Computed values

Compound; Symmetry; Case; experiment; Theory; Remark; Highest-frequency Γ mode without LO–TO splitting [1/cm]
RuPtP; F4̄3m; -; -; PET-OMAD-S (machine-learned potential); without LO-TO splitting; 325
C6H10N22O4; P-1; at 3 GPa; C6H10N22O4 (P-1) at ambient pressure: highest zone-centre phonon 3417 cm⁻¹ (infrared); rVV10; without LO-TO splitting; 3429
Mo2CrMn; Fm-3m; -; -; MACE-MPA-0 (machine-learned potential); without LO-TO splitting; 235
Ru6PtNi2; P-3m1; -; -; PET-OMat-S (machine-learned potential); without LO-TO splitting; 241
Nb₂Mn₃Mo; R3̄m; -; -; DFT-PBEsol; without LO-TO splitting; 361
Ni₂GeSi; P4/nmm; -; -; DFT-PBEsol; without LO-TO splitting; 422
Cd₃Pb₅O₈; Cm; -; -; MACE-MPA-0 (machine-learned potential); without LO-TO splitting; 463
Fe3PdNi12; P4/mmm; -; -; DFT-PBEsol; without LO-TO splitting; 293
VFeGaC; P-3m1; -; -; MACE-MPA-0 (machine-learned potential); without LO-TO splitting; 571
AgCu2LaBi2; P-3m1; -; -; MACE-MPA-0 (machine-learned potential); without LO-TO splitting; 137
Y₃PtZn₂; P3̄m1; -; -; SevenNet-0 (machine-learned potential); without LO-TO splitting; 155
C₅H₄N₂O₂; P2₁/m; -; -; r2SCAN+D3(BJ); without LO-TO splitting; 3244
C₄Cl₃CoO₄Ge; R3; at p = 0.5 GPa; -; rVV10; without LO-TO splitting; 2085
KCdCl2Br; P4/mmm; -; -; BLYP; without LO-TO splitting; 205
K₂IrBr₅; P4/mmm; -; -; MACE-MPA-0 (machine-learned potential); without LO-TO splitting; 202
SiO₂; P2₁/c; -; SiO2 (rutile (stishovite), P42/mnm): highest zone-centre phonon 967 cm⁻¹ (Raman scattering); DFT-PBEsol; without LO-TO splitting; 1235
Pb2CdSnS4; R3m; -; -; PET-MAD-S 1.6 (machine-learned potential); without LO-TO splitting; 248
WMo5Al2; P-4m2; -; -; PET-OMat-S (machine-learned potential); without LO-TO splitting; 348
PdCo₂Sn₄; C2/m; -; -; DFT-HSE06; without LO-TO splitting; 245
AlB4N5; I-4m2; -; -; GFN1-xTB (tight binding); without LO-TO splitting; 1091
Ti4Fe5Ga; P4/mmm; -; -; PET-OMat-S (machine-learned potential); without LO-TO splitting; 372
Nb₂Cu₃; I4/mmm; -; -; PET-OMat-S (machine-learned potential); without LO-TO splitting; 215
Ni8Bi2P; Immm; -; -; DFT-PBEsol; without LO-TO splitting; 376
Ti₄PtCu₃; Pmm2; -; -; PET-OMat-S (machine-learned potential); without LO-TO splitting; 301
MnIrCoGe; F4̄3m; -; -; DFT-HSE06; without LO-TO splitting; 261
Tl₃WO₃F₃; R3; -; -; SevenNet-0 (machine-learned potential); without LO-TO splitting; 829
C3H5N3O4; Cc; -; highest zone-centre phonon 3142 cm⁻¹ (infrared); PET-MAD-S 1.6+D3(BJ) (machine-learned potential); without LO-TO splitting; 3323
Ca₃Sc₂O₆; I4/mmm; -; -; MACE-MPA-0 (machine-learned potential); without LO-TO splitting; 710
CO₂; Pnma; at p = 2 GPa; CO2 (alpha-CO2 (cubic), Pa-3): highest zone-centre phonon 2344 cm⁻¹ (film, 65 K, infrared transmission spectroscopy); r2SCAN+D3(BJ); without LO-TO splitting; 2428
C14H14B2N2O12Pt; P-1; at 3 GPa; -; rVV10; without LO-TO splitting; 3423
Hf2AuNiCu2In2; P-4m2; -; -; SevenNet-l3i5 (machine-learned potential); without LO-TO splitting; 182
SrLaPt₂P₂; P3̄m1; -; -; PET-OMat-S (machine-learned potential); without LO-TO splitting; 276